DFT results

rhombohedral perovskite BiAlO3 by DFT (LDA) -> volume 10.6 Å^3/atom
MgCdZnSe3 in P3m1 by DFT (PBE) -> volume 26.7 Å^3/atom
Sb2Te3 in C2/c, external pressure of 2 GPa by vdW-DF-cx -> N(E) within ~0.2 eV of EF 0.378 states/eV per atom
SnGa4Se7 in Pc, +1% uniaxial strain along [001], other dimensions held by DFT (PBEsol) -> energy relative to the unstrained structure 0.334 meV per atom, axial stress under uniaxial loading (tensile positive) 0.536 GPa
AlBN2 in P-6m2 by PBE+D3(BJ) -> volume 13.1 Å^3/atom
KNbO3 in C2/m by WC -> volume 15.7 Å^3/atom; vs observed: KNbO3 (P4mm): volume = 12.98 Å³/atom (diffraction)
SnReS2Se2 in P3m1 by optB88-vdW -> volume 22.3 Å^3/atom
wurtzite ZnSe, biaxial ε∥ = +1%, (0001) plane by PET-OMAD-S+D3(BJ) (machine-learned potential) -> energy relative to the unstrained structure 1.820 meV per atom, mean in-plane stress (negative in compression) 1.335 GPa
WSSe, two-dimensional (2D) nanosheet, +1% in-plane uniaxial strain perpendicular to the shortest lattice vector by Stillinger-Weber (force field) -> lowest zone-centre optic mode frequency (negative when imaginary) 126.1 cm-1
LiTi8O13 in R-3, external pressure of 2 GPa by DFT (PBEsol) -> relative change in volume ΔV/V0 -1.144 %
PbZrO3 in P4mm by DFT (PBEsol) -> volume 14.4 Å^3/atom; vs observed: PbZrO3 (Pbam): volume = 14.27 Å³/atom (100 K, diffraction)
tetragonal WSi2 in I4/mmm, -1% biaxial strain in the (100) plane by MACE-MPA-0 (machine-learned potential) -> energy relative to the unstrained structure 5.520 meV per atom, mean in-plane stress (negative in compression) -6.596 GPa
SiSn in Pmma, biaxially strained by -2.4% in the (001) plane, cell otherwise fixed by PET-MAD-S 1.6 (machine-learned potential) (remark: without LO-TO splitting) -> top zone-centre optical mode 467 cm-1
ZrSn3Se8 in R-3m by DFT (LDA) -> formation energy from the elements -0.52 eV atom⁻¹
δ-WN in P-6m2, uniaxial strain ∥ [1-100]: +1% by DFT (PBEsol) -> lattice constant a 2.867 Å, length of lattice vector c 2.868 Å, calculated density 16.18 g/cm^3, average nearest-neighbor distance ⟨dNN⟩ 2.184 Å, shortest W–neighbor distance in the first coordination shell 2.184 Å, maximum distance from W to its first-shell neighbors 2.192 Å; vs observed: WN (hexagonal, WC type (Bh), P-6m2): a = 2.893, c = 2.826 Å (possibly oxygen-containing); unstrained WN (hexagonal, P-6m2): density = 15940 kg/m³
GaTe, two-dimensional (2D) nanosheet by DFT (PBE) -> ionization potential (IP) 5.30 eV